Calculated properties

## MnO2 (P42nm), +0.5% uniaxial strain along [110]
GGA-PBE results
volume: 9.4 Å³/atom
expt.: unstrained MnO2 (P42/mnm): volume = 9.25 Å³/atom (diffraction)

## Ba2BiNbO6 (P4/mmm), at 4.5 GPa
PET-MAD-S 1.6 (machine-learned potential) results
volume: 15.2 Å³/atom

## MgB2Br8 (P-3m1), under 8 GPa pressure
PET-OMat-S+D3(BJ) (machine-learned potential) results
volume: 21.0 Å³/atom

## Lu2AlGaO6 (Cm)
GGA-PBEsol results
volume: 12.0 Å³/atom

## RhCo (P-6m2)
SevenNet-l3i5 (machine-learned potential) results
volume: 12.6 Å³/atom

## Sn2GeSi3N8 (Pm), -3.6% uniaxial strain parallel to [001]
SevenNet-0 (machine-learned potential) results
volume: 12.8 Å³/atom

## NbO2 (I41/a), -0.8% uniaxial strain along [001]
r²SCAN results
volume: 11.7 Å³/atom

## CdZn2S2Te (P3m1)
PET-OMat-S (machine-learned potential) results
volume: 25.1 Å³/atom

## TiCoCu2 (P4mm), under 4.5 GPa pressure
EAM (force field) results
remark: doubtful: it relaxed to a cell whose proportions differ from the given one's by over 8%
volume: 12.7 Å³/atom

## SnPbSeTe (P4/mmm), -1.5% uniaxial strain parallel to [001]
PET-OMAD-S (machine-learned potential) results
volume: 29.5 Å³/atom

## YNiAl3 (Pnma)
GGA-PBE results
volume: 17.6 Å³/atom

## PdAu2In3 (R3m), under 8 GPa pressure
GGA-PBE results
volume: 21.1 Å³/atom

## NaPb2S6I (Fm-3m)
SevenNet-0 (machine-learned potential) results
volume: 24.9 Å³/atom

## YScGa2N4 (R3m)
GGA-PBEsol results
volume: 11.1 Å³/atom

## Cu2HgSiSe4 (I-4)
GGA-PBE results
volume: 23.5 Å³/atom

## SrZn2N2 (P-3m1)
AM05 results
volume: 13.3 Å³/atom

## Al7As4Sb3 (R3m)
rev-vdW-DF2 results
volume: 26.3 Å³/atom

## Pb2CGe (P3m1)
PET-OMAD-S (machine-learned potential) results
volume: 24.6 Å³/atom

## CuGe2SnO5 (P3m1)
rev-vdW-DF2 results
volume: 14.8 Å³/atom

## beta-SnSe (Cmcm), -1% uniaxial strain along [100]
rev-vdW-DF2 results
volume: 26.7 Å³/atom
expt.: unstrained SnSe (Fm-3m): volume = 27.27 Å³/atom (diffraction)

## NbTi3Si2Ge2 (Pmmm)
LDA results
volume: 14.9 Å³/atom

## RuNiCuAl (P4mm), +2% uniaxial strain parallel to [001]
GGA-PBEsol results
volume: 12.1 Å³/atom

## RuCo (Cmmm)
GGA-PBEsol results
volume: 12.3 Å³/atom

## InGaAl2N4 (I-4)
LDA results
volume: 11.5 Å³/atom

## Sc3LaN (Pm-3m)
MACE-MPA-0 (machine-learned potential) results
volume: 20.8 Å³/atom

## rutile GeO2, under 12 GPa pressure
rigid-ion Morse (force field) results
volume: 9.0 Å³/atom
expt.: GeO2 (P42/mnm) at ambient pressure: volume = 9.26 Å³/atom (diffraction)

## ZrTiNbN3 (Imm2), -1.6% biaxial strain in the (001) plane
GGA-PBEsol results
volume: 10.4 Å³/atom

## GaN
PET-MAD-S 1.6+D3(BJ) (machine-learned potential) results
volume: 11.3 Å³/atom
expt.: volume = 11.52 Å³/atom (diffraction)

## MgHgSe2 (R3m)
MACE-MPA-0 (machine-learned potential) results
volume: 29.0 Å³/atom

## α-Ga2O3, under 15 GPa pressure
MACE-MPA-0+D3(BJ) (machine-learned potential) results
volume: 9.2 Å³/atom
expt.: Ga2O3 (C2/m) at ambient pressure: volume = 10.44 Å³/atom (273 K, diffraction)

## LiAg3Cl4 (P-43m)
GFN1-xTB (tight binding) results
volume: 24.6 Å³/atom

## BaSc2ZrO6 (R32)
r²SCAN results
volume: 13.2 Å³/atom